Simulation summary

Cd2Hg2S3Se (space group Pm), -0.75% biaxial strain in the (010) plane by r2SCAN meta-GGA → volume 26.4 Å³/atom
cubic RuY (space group Pm-3m) by r2SCAN meta-GGA → volume 19.5 Å³/atom
SnGe3C6 (space group Imm2) by GFN1-xTB (tight binding) → volume 10.9 Å³/atom
trigonal LuCaLiF6 (space group P3) by TM → volume 11.1 Å³/atom
monoclinic InAu6Ag2Sb (space group C2) by HISS → volume 18.6 Å³/atom
triclinic C16H11ClO (space group P1), -0.5% biaxial strain in the (001) plane by r2SCAN+D3(BJ) → volume 9.9 Å³/atom [lab value: unstrained C16H11ClO (P1): volume 10.22 Å³/atom (100 K, diffraction)]
InBN2 (space group P3m1) by r2SCAN+rVV10 → volume 13.1 Å³/atom
cubic TaGaBa2O6 (space group Fm-3m) by HSE06 hybrid DFT → volume 13.1 Å³/atom
orthorhombic C7H13Cl2N (space group P212121), at 0.5 GPa by r2SCAN+D3(BJ) → volume 8.8 Å³/atom [lab value: C7H13Cl2N (P212121) at ambient pressure: volume 9.96 Å³/atom (293 K, diffraction)]
rhombohedral Ga3InSb3As (space group R3m), -2% uniaxial strain along [11-20] by r2SCAN meta-GGA → volume 28.4 Å³/atom
monoclinic Fe5VS8 (space group Pm), at 20 GPa by PET-OMat-S (machine-learned potential) → volume 13.0 Å³/atom
K2NiF4-type Ca2SiO4 (space group I4/mmm), at 4 GPa by HSE06 hybrid DFT → volume 10.4 Å³/atom [lab value: Ca2SiO4 (P21/c) at ambient pressure: volume 12.36 Å³/atom (diffraction)]